Computed values

* NbB3O7 (space group Cm): r2SCAN meta-GGA formation energy -2.55 eV/atom
* Mg2Si3O8 (space group C2/m): r2SCAN meta-GGA formation energy -2.93 eV/atom
* Mg7CaB16 (space group P6/mmm): r2SCAN meta-GGA formation energy -0.17 eV/atom
* CoFe9Mn3 (space group P1): r2SCAN meta-GGA formation energy 0.05 eV/atom
* Na2Y5Bi4Se2 (space group R-3m): r2SCAN+rVV10 formation energy -1.26 eV/atom
* kusachiite (CuBi2O4): r2SCAN meta-GGA formation energy -1.16 eV/atom
* Y7GdSi8O28 (space group P1): r2SCAN meta-GGA formation energy -3.49 eV/atom
* Be13Ba (space group P4/mbm): r2SCAN meta-GGA formation energy 0.15 eV/atom
* Nb3Zr3Hf2N8 (space group Im-3m): r2SCAN meta-GGA formation energy -1.62 eV/atom
* TiCrNaO4 (space group Pmmn): r2SCAN meta-GGA formation energy -2.73 eV/atom
* Mg26CaO27 (space group Fm-3m): r2SCAN+rVV10 formation energy -3.02 eV/atom
* Mo8PdY7Ba16O48 (space group I4/mmm): r2SCAN+U formation energy -2.98 eV/atom
* Rh2Hf5B12 (space group R-3m): r2SCAN meta-GGA formation energy -0.86 eV/atom
* MnNiCuO4 (space group P4122): r2SCAN+U formation energy -1.38 eV/atom
* CdAg2GeTe4 (space group I-4): r2SCAN+rVV10 formation energy -0.17 eV/atom
* Sn4CuNi23Ge2TeSe3 (space group P4mm): r2SCAN meta-GGA formation energy -0.18 eV/atom
* Nb2Nd4Na2K2O13 (space group C2/c): r2SCAN meta-GGA formation energy -3.06 eV/atom
* Fe2O13N4 (space group C2/c): r2SCAN+U+rVV10 formation energy -0.61 eV/atom
* WScO4 (space group Cmmm): r2SCAN+U formation energy -2.92 eV/atom
* HfNiS2 (space group P3m1): r2SCAN meta-GGA formation energy -1.32 eV/atom
* WBeN2 (space group Pnnm): r2SCAN meta-GGA formation energy -0.90 eV/atom
* GaPd2O6 (space group P42/mnm): r2SCAN meta-GGA formation energy -0.80 eV/atom
* TaCu2RbTe4 (space group Ama2): r2SCAN+rVV10 formation energy -0.53 eV/atom
* VTiB3 (space group Cmcm): r2SCAN meta-GGA formation energy -0.87 eV/atom
* Zr3As (space group P42/n), no spin: r2SCAN meta-GGA formation energy -0.83 eV/atom
* gamma-Ag2WO4 (space group Fd-3m): r2SCAN meta-GGA formation energy -1.40 eV/atom [observed: Ag2WO4 (phase not stated): formation enthalpy -965.71 kJ/mol, or -1.4298 eV/atom]
* Zn8Au7Ag12Rh (space group R3m): r2SCAN meta-GGA formation energy -0.06 eV/atom
* Pt2Er (space group Fd-3m): r2SCAN meta-GGA formation energy -1.21 eV/atom [observed: formation enthalpy -323.3 kJ/mol (powder, direct synthesis calorimetry)]
* BeCN2 (space group Pna21): HSEsol formation energy -0.58 eV/atom
* AlSrLiN2 (space group P21/c): r2SCAN meta-GGA formation energy -1.09 eV/atom
* CuCd15Ge15BiAs32 (space group P-4): r2SCAN meta-GGA formation energy -0.13 eV/atom
* Ti5Sn17O48As2 (space group C2): r2SCANh formation energy -2.08 eV/atom